{"formula": "triclinic C₉H₉NO₂", "sg": "P-1", "case": "-2.4% biaxial strain in the (001) plane", "xc": "r2SCAN+D3(BJ)", "remark": "doubtful", "CBM effective mass [mₑ]": 1.40}
{"formula": "rhombohedral CuLi₄Cl₅", "sg": "R3m", "xc": "AM05", "CBM effective mass [mₑ]": 0.51}
{"formula": "monoclinic Ga₂Al₂STe₅", "sg": "Cm", "xc": "r2SCAN", "CBM effective mass [mₑ]": 0.27}
{"formula": "ZnWN2", "sg": "P63/mmc", "xc": "HSE06", "CBM effective mass [mₑ]": 0.44}
{"formula": "monoclinic Mg₃AsCl₃", "sg": "Pm", "xc": "HSE06", "CBM effective mass [mₑ]": 0.32}
{"formula": "tetragonal Bi₂O₂Se", "sg": "I4/mmm", "xc": "PBEsol", "CBM effective mass [mₑ]": 0.16, "measured": "electron mass = 0.13 m_e (in the basal plane, Shubnikov-de Haas oscillations)"}
{"formula": "monoclinic AuK₂Rb₂Br₂Cl", "sg": "P2/m", "xc": "PBEsol", "CBM effective mass [mₑ]": 0.70}
{"formula": "AgAlGeO4", "sg": "I-4", "xc": "PBEsol", "CBM effective mass [mₑ]": 0.61}
{"formula": "rhombohedral SnCdK₂I₆", "sg": "R3", "case": "+1% biaxial strain in the (0001) plane", "xc": "MGGAC", "CBM effective mass [mₑ]": 0.38}
{"formula": "orthorhombic GeH₃Cl", "sg": "Cmc2₁", "case": "at 2 GPa", "xc": "r2SCAN+D3(BJ)-ATM", "CBM effective mass [mₑ]": 0.51}
{"formula": "monoclinic C₄H₉NO₄Se", "sg": "Pc", "case": "at 2 GPa", "xc": "r2SCAN", "remark": "doubtful", "CBM effective mass [mₑ]": 2.95}
{"formula": "cubic BiInCs₂Br₆", "sg": "Fm-3m", "xc": "r2SCAN", "CBM effective mass [mₑ]": 0.16}
{"formula": "rhombohedral Zn₅Pb₂S₅Se₂", "sg": "R3m", "case": "on the lattice of Cd2Zn5S5Se2", "xc": "r2SCAN", "CBM effective mass [mₑ]": 0.61}
{"formula": "monoclinic Cd₈SeS₃Te₄", "sg": "C2", "xc": "r2SCAN", "CBM effective mass [mₑ]": 0.11}
{"formula": "BaCaMnO4", "sg": "I4mm", "case": "+1% uniaxial strain along [001]", "xc": "HSE06", "remark": "doubtful", "CBM effective mass [mₑ]": 0.44}
{"formula": "La2Te2S", "sg": "R-3m", "case": "+3% biaxial strain in the (0001) plane, other dimensions held", "xc": "r2SCAN+D4", "CBM effective mass [mₑ]": 0.80}
{"formula": "monoclinic AlIn₃P₄", "sg": "Cm", "xc": "PBEsol", "CBM effective mass [mₑ]": 0.10}
{"formula": "monoclinic C₆H₉N₃S₂", "sg": "P2₁", "xc": "PBEsol+D3(BJ)", "CBM effective mass [mₑ]": 1.95}
{"formula": "tetragonal LiNaFr₂Se₂", "sg": "P-4m2", "xc": "MVS", "remark": "doubtful", "CBM effective mass [mₑ]": 0.65}
{"formula": "rhombohedral SnAl₂BaO₆", "sg": "R-3", "case": "on the lattice of BaAl2PbO6", "xc": "r2SCAN", "CBM effective mass [mₑ]": 0.44}
{"formula": "monoclinic HfHgCu₂S₃Se", "sg": "Cm", "xc": "PBEsol", "CBM effective mass [mₑ]": 0.47}
{"formula": "M'-TaYO₄", "case": "+3.6% shear strain between [010] and [001]", "xc": "r2SCAN", "CBM effective mass [mₑ]": 1.73}
{"formula": "orthorhombic PbSrCu₂Lu₂Te₆", "sg": "Amm2", "xc": "MS-PBEl", "CBM effective mass [mₑ]": 0.44}
{"formula": "orthorhombic CF₃I", "sg": "Cmce", "case": "at 1 GPa", "xc": "HISS", "CBM effective mass [mₑ]": 5.24}